First-principles data

[r2SCAN meta-GGA] trigonal Al₃PAs₂ in P3m1, +2% biaxial strain in the (10-10) plane: hole eff. mass (directional harmonic avg.) = 0.296 m0
[GGA-PBE] trigonal WSiC₂ in P3m1: resistivity–mean free path product in the basal plane = 17.43 10⁻¹⁶ Ω m², bulk resistivity × MFP, c direction = 19.38 10⁻¹⁶ Ω m²
[r2SCAN meta-GGA] rock-salt LaS in Fm-3m, -2.4% biaxial strain in the (001) plane (remark: without LO-TO splitting): ω_max(Γ) = 292 cm^-1
[PET-OMAD-S (machine-learned potential)] rhombohedral Ni₃Pb₂S₂ in R-3m: single-crystal elastic constant C44 = 33.95 GPa, Poisson's ratio νH in the Hill approximation = 0.337, longitudinal acoustic velocity (polycrystalline average) = 3.314 km/s, transverse sound velocity vt of the polycrystalline aggregate = 1.644 km/s, θD from the mean sound velocity = 212.5 K
[GGA-PBEsol] Lu in P63/mmc: B0 = 50 GPa; vs measured: bulk modulus 47.6 GPa (CRC handbook value)
[r2SCAN meta-GGA] hexagonal NbC in P-6m2, on the lattice of WC: electrical resistivity at 300 K = 45 μΩ·cm; vs measured: unstrained NbC (Fm-3m): resistivity 19 μΩ cm
[optB88-vdW] rhombohedral ZrNbC in R3m: electronic density of states near the Fermi level (within about 0.2 eV) = 0.699 states/eV per atom, ⟨vF⟩ = 3.686 10⁵ m/s
[r2SCAN meta-GGA] tetragonal ordered Rb₀.₅Li₀.₅I in P4/mmm: electron effective mass m* = 0.37 m0
[GGA-PBEsol] cubic CsHgBr₃ in Pm-3m (remark: without LO-TO splitting): ω_max(Γ) = 150 cm^-1
[revPBE] tetragonal Mo₂TaWN₂ in P4mm: V/N = 12 Å3/atom
[revTPSS] hexagonal CdSe in P6₃/mmc: ΔE relative to the WZ phase = 78.22 meV atom⁻¹
[GGA-PBEsol] tetragonal In₂GaAsSb₂ in I-4m2: V/N = 30 Å3/atom
[PET-OMAD-S (machine-learned potential)] InAl3As4 in P-43m: modulus of rigidity (Hill average) = 31.84 GPa, VRH Young's modulus = 81.77 GPa, single-crystal elastic constant C11 = 90.79 GPa, single-crystal elastic constant C12 = 49.35 GPa, single-crystal elastic constant C44 = 42.46 GPa, Poisson's ratio νH in the Hill approximation = 0.284
[r2SCAN+rVV10] hcp Sc in P63/mmc (remark: doubtful): electronic density of states near the Fermi level (within about 0.2 eV) = 1.915 states/eV per atom
[r2SCAN meta-GGA] hexagonal Hf₂RuC in P6₃/mmc: electronic density of states near the Fermi level (within about 0.2 eV) = 0.599 states/eV per atom
[r2SCAN meta-GGA] IrCu2Al3 in P4/mmm (remark: doubtful: it includes the strain energy of another functional's geometry): formation energy from the elements = -0.5 eV/atom